{"compound": "SrHgF3", "space_group": "R3c", "method": "r²SCAN", "formation energy per atom [eV atom⁻¹]": -2.76}
{"compound": "PbCdTe2", "space_group": "P3m1", "method": "GGA-PBEsol", "formation energy per atom [eV atom⁻¹]": -0.20}
{"compound": "trigonal ScInN2", "space_group": "P3m1, trigonal", "method": "MACE-MPA-0 (machine-learned potential)", "formation energy per atom [eV atom⁻¹]": -0.82}
{"compound": "Ti2MoN3", "space_group": "P-3m1", "method": "GGA-PBE", "formation energy per atom [eV atom⁻¹]": -1.21}
{"compound": "orthorhombic GePbCSn", "space_group": "Pmm2, orthorhombic", "method": "optB86b-vdW", "remark": "doubtful: it includes the strain energy of another functional's geometry", "formation energy per atom [eV atom⁻¹]": 0.80}
{"compound": "InBAsSb", "space_group": "Pmm2", "method": "r²SCAN", "formation energy per atom [eV atom⁻¹]": 0.24}
{"compound": "L12 Rh3Nb", "method": "r²SCAN", "remark": "doubtful: it includes the strain energy of another functional's geometry", "formation energy per atom [eV atom⁻¹]": -0.56}
{"compound": "Li6ZnCl8", "space_group": "Fm-3m", "method": "LDA", "remark": "doubtful: it includes the strain energy of another functional's geometry", "formation energy per atom [eV atom⁻¹]": -1.86}
{"compound": "tetragonal ZrHfSr2O6", "space_group": "I4/m, tetragonal", "method": "LDA", "formation energy per atom [eV atom⁻¹]": -3.68}
{"compound": "β-silicon nitride", "expt.": "formation enthalpy -828 kJ/mol (powder, 298.15 K, fluorine combustion calorimetry)", "method": "GGA-PBE", "remark": "doubtful: it includes the strain energy of another functional's geometry", "formation energy per atom [eV atom⁻¹]": -1.10}
{"compound": "orthorhombic Mo2GeSi3", "space_group": "Amm2, orthorhombic", "method": "PW91", "formation energy per atom [eV atom⁻¹]": -0.34}
{"compound": "hexagonal VMn", "space_group": "P-6m2, hexagonal", "method": "GGA-PBE", "remark": "doubtful: it includes the strain energy of another functional's geometry", "formation energy per atom [eV atom⁻¹]": 0.23}